First-principles data

Crystal, Space group, System, Theory, Remark, Result, observed
Sn₂TiSSe₅, -, ultrathin sheet, r2SCAN, doubtful: the gap is so narrow that the bands may be crossed or inverted, theoretical smallest direct gap 0.634 eV, -
SnCl₂, #164, -, rVV10, -, volume 30 Å³ per atom, SnCl2 (Pnma): volume 26.49 Å³/atom (diffraction)
Ag3VO4, P-1, +3% biaxial strain in the (001) plane, r2SCAN, -, lattice constant a 5.135 Å; lattice constant b 5.790 Å; lattice constant c 9.328 Å; density 6.118 g/cm³; mean distance to the nearest neighbour 1.904 Å; shortest distance from Ag to its first shell of neighbours 2.155 Å, -
ordered Cd₀.₅Zn₀.₅Te, #156, -, LDA, -, energy of formation -0.2 eV per atom, -
cubic SrHfO3, Pm-3m, at 6 GPa, BLYP, doubtful, hole mass (harmonic mean over directions) 1.308 m_e, -
rutile HfO2, P42/mnm, -, LDA, doubtful: it includes the strain energy of another functional's geometry, energy of formation -3.8 eV per atom, HfO2 (phase not stated): formation enthalpy -1114 kJ/mol (298 K)
ordered Ba₀.₅Sr₀.₅RuO₃, #38, -, PW91, doubtful: it includes the strain energy of another functional's geometry, energy of formation -1.7 eV per atom, -
AuLiClI, #25, -, r2SCAN+D4, -, theoretical band gap 1.6 eV, -
MoSSe, -, "ultrathin sheet, +0.5% uniaxial strain in its plane, at right angles to a shortest lattice vector", PBEsol, -, mean distance to the nearest neighbour 2.435 Å; height between the outermost atoms 3.220 Å; shortest distance from S to its first shell of neighbours 2.397 Å; longest distance from S to its first shell of neighbours 2.401 Å; transverse strain in the plane -0.108 %, -
ScInPI, #99, at 4.5 GPa, r2SCAN, -, density of states within about 0.2 eV of the Fermi level 0.285 states/eV per atom; mean Fermi velocity 4.498 10⁵ m/s, -
PtNi3, Pm-3m, on the lattice of MnNi3, PBEsol, -, lowest optical phonon at the zone centre (negative if imaginary) 186.2 cm⁻¹, -
Pb2HfTiO6, Amm2, -, r2SCAN, -, lowest optical phonon at the zone centre (negative if imaginary) -50.70 cm⁻¹, -
ordered KTa₀.₅Nb₀.₅O₃, #99, -0.8% biaxial strain in the (001) plane, PBE, -, lattice constant a 3.979 Å; lattice constant c 8.317 Å; density 5.649 g/cm³; mean distance to the nearest neighbour 2.106 Å; shortest distance from O to its first shell of neighbours 1.863 Å; longest distance from O to its first shell of neighbours 1.998 Å, -
ordered Ga₀.₂₅Al₀.₇₅N, #215, at 12 GPa, PBEsol, -, lowest optical phonon at the zone centre (negative if imaginary) 243.2 cm⁻¹; mean electronic relative permittivity 4.799; long-wavelength refractive index (mean over directions) 2.191; birefringence (extraordinary less ordinary index) 0.000, -
ordered In₀.₇₅Al₀.₂₅Sb₀.₇₅As₀.₂₅, #6, +2.4% uniaxial strain along [010], MACE-MPA-0 (machine-learned potential), -, volume 33 Å³ per atom, -
In₂B₂N₃P, #38, -, PET-OMAD-S (machine-learned potential), doubtful: it relaxed to a cell whose proportions differ from the given one's by over 8%, energy of formation 0.2 eV per atom, -
Ni2AgCuAl2, Amm2, +1.2% biaxial strain in the (001) plane, AM05, -, volume 15 Å³ per atom, -
ordered Hf₀.₂₅Zr₀.₇₅O₂, #115, -, PBEsol, doubtful: it includes the strain energy of another functional's geometry, energy of formation -3.5 eV per atom, -
Ti₂LaKSe₆, #123, -, WC, doubtful: it includes the strain energy of another functional's geometry, energy of formation -1.3 eV per atom, -
TlSr2AsCl2, P-6m2, -, MACE-MPA-0 (machine-learned potential), -, volume 33 Å³ per atom, -
GeBiSbS4, -, "sheet, +1% biaxial strain in its plane", r2SCAN+rVV10, -, theoretical smallest direct gap 1.113 eV, -
ScYH₆O₆, #174, -, MACE-MPA-0 (machine-learned potential), -, lowest optical phonon at the zone centre (negative if imaginary) 73.60 cm⁻¹, -
cubic TiPbO₃, -, started as Pmmm, PBE, -, energy of formation -2.3 eV per atom, "TiPbO3 (macedonite, P4mm): formation enthalpy -2.4847 eV/atom (298.15 K)"
AgLi₄Br₅, #139, -, PBE, -, lattice constant a 3.974 Å; lattice constant c 28.13 Å; density 4.002 g/cm³; mean distance to the nearest neighbour 2.734 Å; shortest distance from Br to its first shell of neighbours 2.714 Å; longest distance from Br to its first shell of neighbours 2.963 Å, -
AlGaNSb, #25, -, PBEsol, -, energy of formation -0.2 eV per atom, -
GaTa₃, #223, -, MS2, -, energy of formation -0.1 eV per atom, -
ordered MgS₀.₅Te₀.₅, #123, at 2 GPa, PBEsol, -, volume 21 Å³ per atom, -
HfZr2TiS8, Amm2, -, PBEsol, -, volume 23 Å³ per atom, -
CuAu-type In₀.₅Ga₀.₅As, -, +0.8% biaxial strain in the (001) plane, PBEsol, -, volume 26 Å³ per atom, -
β-Si3N4, P63/m, +0.8% uniaxial strain along [0001], PBE, -, "energy relative to the unstrained cell 0.978 meV/atom; uniaxial stress, positive in tension 3.801 GPa", -
CoV2S2Se2, Cm, -, PET-OMat-S (machine-learned potential), -, shear modulus (Hill average) 61.13 GPa; Young's modulus (Hill average) 147.5 GPa, -
ordered Hf₀.₅Ti₀.₅SeTe, -, ultrathin sheet, WC, -, density of states within about 0.2 eV of the Fermi level 0.307 states/eV per atom, -